formula  symmetry  case  measured  functional  remark  magnetic moment [Bohr magnetons per atom]
MnIrCoGe  F-43m, #216  -  -  HSE12s  -  1.40
V4ZrS10  P-3m1, #164  keeping the Hf4ZrS10 lattice  -  TASK  -  0.27
NpPd2Si2  I4/mmm, #139  -  -  WC  -  0.00
L10 FePt  -  strained +4.5% in shear between [110] and [001]  unstrained FePt (P4/mmm): net moment = 1.7 μB/atom  LDA  -  1.54
layered perovskite Rb2NiF4  -  ↑↑↓ spin order  -  PBEsol  -  0.10
HfVSnS6  P3m1, #156  ↑↓↑↓ spin stacking of (10-10) planes  -  mTASK  -  0.00
U4Te3O4  I4/mmm, #139  +3% uniaxial strain parallel to [001]  -  r²SCAN  -  0.91
Mn2FeZn3  P4/mmm, #123  -  -  PBEsol  not the ground state  0.38
FePdCu2  I-4m2, #119  parallel spin alignment  -  LDA  -  0.80
HfFe4Zr  F-43m, #216  +2% uniaxial strain parallel to [001]  -  PBEsol  -  0.98
epsilon-Fe3C  -  -2.25% equibiaxial strain in (0001), other strain components zero  unstrained Fe3C (cementite, Pnma): saturation moment per atom = 1.2 μB (291 K, average per Fe atom at 18 C)  MS0  -  1.54
MnPt7  Cmmm, #65  -  -  mBEEF  -  0.59
Rb3MnO4  I-42m  at 1 GPa  -  PBEsol  -  0.25
MnGeSb2O8  Cmmm, #65  -  -  r²SCAN  not the ground state  0.41
Ni4Ag  I4/m, #87  -  -  PBEsol  -  0.43
Mn2FePtPd2  P4mm, #99  -  -  LDA (VWN)  not the ground state  2.00
Pd6CoIn2  C2/m, #12  keeping the Pd6AuIn2 lattice  -  r²SCAN  -  0.24
Fe2MnPt  Fm-3m  -  -  revTPSS  -  2.40
Fe5Pt3  I4/mmm, #139  -  -  SCAN+rVV10  -  2.04
Cr4InTe8  F-43m, #216  tetrahedral spin order  -  PBEsol  -  0.00
CeSc2In3  P4/mmm, #123  keeping the CeY2In3 lattice  -  PBEsol  -  0.09
SrMnBi2  I-4m2, #119  at 6 gigapascals  -  rVV10  -  0.00
Mn2FeNi3  P4/mmm, #123  -  -  HSE06  -  2.05
Ti3Cr2C2N3  I4mm, #107  at 4 gigapascals  -  LDA  -  0.27